When cobalt germanide (Co₃Ge₂) [P6̄m2, #187] (+0.75% uniaxial strain along [0001]) is calculated with DFT-LDA, the net magnetic moment is 0.3 μB per atom.

We ran WC on rocksalt NiO (-3% biaxial strain in the (110) plane) and found that its net magnetic moment is 0.8 μB per atom.

When titanium yttrium scandium oxide (Ti₂YScO₆) [P3m1, #156] (at 6 GPa) is calculated with DFT (PBE), the net magnetic moment is 0.2 μB per atom.

When VOS [Pmn2₁, #31] is calculated with DFT (PBEsol), the net magnetic moment is 0.2 μB per atom.

We ran PBE+U on potassium chromium vanadium fluoride (K₂CrVF₁₀) [Pmc2₁, #26] and found that its net magnetic moment is 0.2 μB per atom.

When vanadium niobium tantalum oxide (VNb₂TaO₈) [P2/m, #10] (-1.5% biaxial strain in the (100) plane) is calculated with DFT (PBEsol), the net magnetic moment is 0.2 μB per atom.

When calcium yttrium chromium oxide (Ca₆Y₂Cr₄O₁₅) [C2, #5] is calculated with PBE+U, the net magnetic moment is 0.0 μB per atom.

In experiments on CrTe1.5 (alloy, P-31c), the saturation moment per atom is 0.72 μB (5 K, magnetisation isotherm). We ran DFT (PBEsol) on Cr2Te3 [R-3] and found that its net magnetic moment is 0.0 μB per atom.

When lead titanium ruthenium oxide (Pb₂TiRuO₆) [Fm3̄m, #225] is calculated with r2SCAN meta-GGA, the net magnetic moment is 0.2 μB per atom.

When β-NiMn is calculated with AM05+SOC, the net magnetic moment is 2.1 μB per atom.

When WNb2Mo3Co7 [R3m] (+0.75% biaxial strain in the (11-20) plane) is calculated with r2SCAN meta-GGA, the net magnetic moment is 0.9 μB per atom.

We ran r2SCAN meta-GGA on B2 PtMn [Pm-3m] (remark: not the ground state) and found that its net magnetic moment is 2.3 μB per atom.

We ran DFT (PBE) on the Ru-Co-Ag-Al compound RuCoAgAl [F4̄3m, #216] (on the lattice of RuRhAgAl) and found that its net magnetic moment is 0.5 μB per atom.

When scandium bismuth iron oxide (ScBiFe₂O₆) [R3, #146] (-4.5% biaxial strain in the (0001) plane) is calculated with DFT-LDA (remark: doubtful: the run may have ended in a false, metastable or unconverged electronic or spin state), the net magnetic moment is 0.6 μB per atom.

We ran rev-vdW-DF2 on CuFeOTe [P4/nmm] and found that its net magnetic moment is 0.9 μB per atom.

When the Mn-Al compound MnAl [Pm3̄m, #221] (+4.5% shear strain between [110] and [001]) is calculated with DFT-LDA, the net magnetic moment is 0.9 μB per atom.